DFT results

[DFT-PBEsol] Na2HfF6 [P-31m]: wavenumber of the lowest-lying optical phonon at the Brillouin zone centre (negative if imaginary) = 73.81 cm-1, orientationally averaged electronic relative permittivity εr,∞ = 2.061, direction-averaged n(0) = 1.435, linear birefringence (e-ray index minus o-ray index) = 0.006
[DFT (r2SCAN)] Co2NpGe2 [I4/mmm] (remark: doubtful: the cell isn't fully relaxed): N(E) within ~0.2 eV of EF = 0.746 states/eV per atom, spin polarization near the Fermi level = 29.42 %, maximum local spin moment = 3.674 μ_B
[SevenNet-l3i5 (machine-learned potential)] Ir3CoLa2B4C2 [C222]: bulk modulus K = 215 GPa
[SevenNet-l3i5 (machine-learned potential)] NiCo5Mo2 [Amm2] (remark: without LO-TO splitting): highest-frequency Γ mode without LO–TO splitting = 277 cm-1
[DFT (r2SCAN)] NdSH [P4/nmm]: volume per atom = 16.7 Å³/atom
[hybrid DFT (HSE06)] SnNi3 [Fm-3m]: N(E) within ~0.2 eV of EF = 0.427 states/eV per atom, average band velocity magnitude at EF = 7.855 10⁵ m/s
[revTPSS] CoRhCl6 [R-3]: net magnetization = 0.49 μ_B/atom
[DFT-PBEsol] FeTa7 [I4/mmm]: N(E) within ~0.2 eV of EF = 0.896 states/eV per atom, Hill-averaged shear modulus GH = 68.80 GPa, VRH Young's modulus = 186.5 GPa, c11 = 302.3 GPa, c12 = 172.8 GPa, c13 = 167.3 GPa
[rev-vdW-DF2] ordered CuSbSe0.75S0.25Te [Pm], (001) in-plane biaxial strain of -2% (remark: doubtful): hole conductivity effective mass (directional harmonic mean) = 0.423 mₑ
[HSEsol] Pb2SnFeO6 [R-3], R-3-type order, 0% pairs of dissimilar atoms: net magnetization = 0.40 μ_B/atom
[hybrid DFT (HSE06)] CuFr2Cl5 [P4/mmm], (001) in-plane biaxial strain of +0.75% (remark: doubtful: the k-mesh, or the interpolation on it, may be too coarse): net magnetization = 0.19 μ_B/atom
[hybrid DFT (HSE06)] lithium aluminum diselenide [I-42d]: calculated energy gap = 4.00 eV [expt.: LiAlSe2 (Pna21): band gap = 3.6 eV (powder, optical band gap)]
[DFT-PBEsol] AgPtF6 [C2/m]: N(E) within ~0.4 eV of EF = 0.667 states/eV per atom, ΔE (vs. R-3 phase) = 15.46 meV atom⁻¹
[DFT (r2SCAN)] BiGaSe4 [Cmmm]: calculated density = 6.038 g/cc, mean NN distance = 2.598 angstrom, unit cell dimension a = 8.864 angstrom, lattice parameter b = 8.895 angstrom, cell length c = 4.148 angstrom, average distance from the Se site to its 3 nearest neighbors = 2.707 angstrom
[DFT-PBEsol] AlNiCoNb [F-43m], (001) in-plane biaxial strain of -1%: net magnetization = 0.18 μ_B/atom
[r²SCAN+D3(BJ)-ATM] C6H4BrNO [P21/c], at 2 GPa: me* = 3.78 mₑ